Compound  Space group  System  Functional  Calculated smallest direct gap [eV]  experimental value
ordered AlSe0.5S0.5  R3m  2D slab, 1 layer  PBE+D3(BJ)  2.702  -
(100)-oriented RbCuTe surface  P4/nmm  9.4 Å film  HSEsol  1.489  -
MoTe4Br  P-1  2D slab, 2 layers  vdW-DF-cx  0.888  -
In2AlP2As  P3m1  (11-20) surface, 6.1 Å film  HSEsol  1.259  -
SnPbO2  P4/nmm  sheet, 2 layers  HSE06@PBE  3.117  -
LaY4N5  R-3m  (11-20) surface, 7.0 Å film  HSE06+D3(BJ)-ATM  1.646  -
(001)-oriented GeSiN2O surface  P2_1  19.2 Å film  HSE06@PBE  4.524  -
In3P2As  P3m1  -  B3LYP  1.132  -
(11-20)-oriented ordered AlP0.8As0.2 surface  R3m  7.9 Å film  LAK  2.083  -
(001)-oriented B1 yttrium nitride surface  -  14.7 Å film  HSE06@PBE  1.320  bulk YN (Fm-3m): smallest direct gap = 1.45 eV (powder, optical absorption edge)
rhombohedral tungsten disulfide  -  2D slab, 4 layers  PBE+D3(BJ)  1.693  bulk WS2 (3R, R3m): smallest direct gap = 2.06 eV (77 K, A exciton transition energy, exciton binding not added)
HfZrSn2S8  Pm  2D slab, 1 layer  optB88-vdW  1.601  -
scheelite-type zirconium silicate  -  -  HSE06@PBE  6.534  -
Mg2AsI  R3m  -  PBE+D3(BJ)  0.698  -
titanium dioxide(B)  C2/m  (110) surface plane, 3.6 Å film  RPBE  3.221  bulk TiO2 (anatase, I41/amd): smallest direct gap = 3.5 eV
zirconium diiodide  Pmn2_1  -  rev-vdW-DF2  0.263  band gap = 0.1 eV (β (WTe2 type), approximate, electrical)